Computed values

[PET-MAD-S 1.6 (machine-learned potential)] Ag4Zn (Immm): volume = 16.7 Å³/atom
[N12] GaInNAs (R3m): volume = 18.8 Å³/atom
[PET-OMat-S (machine-learned potential)] In6P3SbAs2 (C2/m): volume = 23.4 Å³/atom
[OFR2] BiIn2Te (R-3m): volume = 29.4 Å³/atom
[WC] AgSrPO4 (Cmcm): volume = 13.8 Å³/atom
[r2SCAN] Na2Al2S3Te (C2): volume = 24.9 Å³/atom
[PBEsol] Fe2NdSi2 (I4/mmm): volume = 14.8 Å³/atom
[r2SCAN] SnTi3CGe3 (P3m1): volume = 18.6 Å³/atom
[PBEsol] Sn3As2SeS5 (P1), (010) in-plane biaxial strain of +1%: volume = 25.1 Å³/atom
[r2SCAN] Pb3CdTeS3 (Pmmm): volume = 27.4 Å³/atom
[r2SCAN+D3(BJ)] SiBiS3 (P-31m): volume = 24.4 Å³/atom
[r2SCAN] Al2Ni3Ti (P4/mmm): volume = 12.3 Å³/atom
[r2SCAN] chalcopyrite CdGeAs2 (I-42d): volume = 25.3 Å³/atom
[r2SCAN+rVV10+SOC] CdPbS2 (R-3m): volume = 22.9 Å³/atom
[optB88-vdW] MnP-type zirconium monotelluride: volume = 25.3 Å³/atom [measured: volume = 24.20 Å³/atom (293 K, diffraction)]
[r2SCAN] YSbO2F2 (P-4m2): volume = 13.6 Å³/atom
[PET-MAD-S 1.6+D3(BJ) (machine-learned potential)] GeAsSe (Pnna), (001) in-plane biaxial strain of -1.5%: volume = 25.3 Å³/atom [measured: unstrained GeAsSe (Pnna): volume = 24.94 Å³/atom (diffraction)]
[HISS] ZnLaGe (P4/nmm): volume = 24.3 Å³/atom
[r2SCAN+rVV10] Cu2PtLa (R3m): volume = 19.2 Å³/atom
[PBEsol] beryllium silicon nitride (I-42d): volume = 8.7 Å³/atom [measured: BeSiN2 (Pna21): volume = 8.36 Å³/atom (diffraction)]
[rVV10] hafnium disulfide (R-3m): volume = 23.2 Å³/atom
[r2SCAN] Al3AgIrMo3 (P3m1): volume = 16.4 Å³/atom
[BLYP] CdNi2Sc3 (P4/mmm): volume = 18.4 Å³/atom
[MS-B86bl] MgCdSSe (P4/mmm): volume = 20.9 Å³/atom
[PBEsol] HfTaGaC (P-3m1), +0.5% biaxial strain in the (11-20) plane: volume = 15.0 Å³/atom
[PET-OMat-S (machine-learned potential)] RuW2 (Cmmm): volume = 15.5 Å³/atom
[HSE06] BeHg4S4Te (Imm2): volume = 24.9 Å³/atom
[LDA] Cu5ZnSe (P4/mmm): volume = 13.0 Å³/atom
[PBEsol] NiAs-type SnAu, (0001) in-plane biaxial strain of +2.4%: volume = 23.3 Å³/atom [measured: unstrained SnAu (P63/mmc): volume = 22.35 Å³/atom (diffraction)]
[PBEsol] ordered Ba0.5Ca0.5Mg3La2 (I4/mmm): volume = 31.4 Å³/atom
[LDA] CuCdY2 (P4/mmm): volume = 22.0 Å³/atom
[r2SCAN-L] MgAu2Hf (P4/mmm): volume = 18.6 Å³/atom